DFT results

* rhombohedral BaIrF6 in No. 166: SevenNet-l3i5 (machine-learned potential) softest optical mode frequency at q = 0 (negative if unstable) 11.91 cm⁻¹
* trigonal Ga3AlAs2Bi2 in No. 156, lattice parameters set to Ga3AlAs2Sb2 values: HSE06 calculated band gap E_g 0.00 eV
* orthorhombic RhPt2NiAl4 in No. 65: PET-OMat-S (machine-learned potential) heat of formation -0.89 eV per atom
* Ti3ZnAl2 in Cmmm: HSE06 softest optical mode frequency at q = 0 (negative if unstable) 161.1 cm⁻¹
* Pt2Ge2TeS in P21, at 5 GPa: PBE0-1/3+SOC calculated lowest direct bandgap 2.191 eV
* hexagonal TaGe2 in No. 180: SevenNet-0 (machine-learned potential) average volume per atom 16.4 A^3/atom [expt.: volume 15.79 Å³/atom (diffraction)]
* orthorhombic CdZn3Te4 in No. 25: r2SCAN ω_max(Γ) of the simulation cell 183.5 cm⁻¹
* A15 W3Si in Pm-3n: PBEsol heat of formation -0.11 eV per atom